Calculated properties

r²SCAN+rVV10 run on Ga5Ni4Ru (space group P4/mmm), (110)-oriented surface, 4.2 Å thick film finished: work function = 4.9 eV
DFT-HSE06 run on AgPt (space group P4/nmm), (110)-oriented surface, 5.9 Å thick film finished: density of states within about 0.2 eV of the Fermi level = 0.390 states/eV per atom
DFT-HSE06 run on CoHfIrZr (space group F-43m) (remark: not the ground state) finished: calculated band gap = 0.0 eV
MACE-MPA-0 (machine-learned potential) run on Cr3N7Ti2Zr2 (space group R3m) finished: bulk modulus = 216 GPa
DFT-r2SCAN run on Pd2Si3Y3 (space group P2_1/m), Zr-for-Y substitution (15-fold site), 1 in every 12 substituted finished: density of states within about 0.4 eV of the Fermi level = 0.423 states/eV per atom
WC run on AlB2-type MgB2 (space group P6/mmm) finished: density of states within about 0.4 eV of the Fermi level = 0.229 states/eV per atom
r²SCAN+SOC run on HfN4Nb2W (space group P-6m2), (11-20)-oriented surface, 5.9 Å thick film finished: work function = 3.9 eV
MACE-MPA-0 (machine-learned potential) run on CoCu3NiPt (space group Cm) finished: bulk modulus = 169 GPa
PET-OMAD-S (machine-learned potential) run on As2PtY2 (space group P6_3mc) finished: bulk modulus = 94 GPa
DFT-HSE06 run on Cd5Se4Te (space group I-4), neutral missing Se atom, 30-atom simulation cell finished: calculated widest gap near the Fermi level = 1.928 eV, calculated gap between filled and empty levels = 1.928 eV; vs measured: CdSe0.8Te0.2 (alloy, P63mc): band gap = 1.56 eV (film, optical absorption)
DFT-r2SCAN run on FeRhCoGa (space group F-43m) finished: volume = 13 Å³/atom
DFT-r2SCAN run on Y4SiAs2Se (space group I-4m2), (100) surface, 11.5 Å film finished: surface energy = 0.7 J/m2
DFT-HSE06 run on HfRh3Ta2Zn6 (space group Cmm2) finished: energy of formation = -0.4 eV/atom
HISS run on TiPd2 (space group C2/m) finished: calculated band gap = 0.0 eV
DFT-PBEsol run on BaCuMnSe3 (space group Cmcm), (110)-oriented surface, 7.6 Å thick film finished: density of states within about 0.2 eV of the Fermi level = 0.299 states/eV per atom, spin polarisation near the Fermi level = 99.42 %, largest spin moment on one atom = 3.738 μB
WC run on TiMnRuAl (space group F-43m), (110) surface, 6.3 Å film finished: net moment = 0.6 μB/atom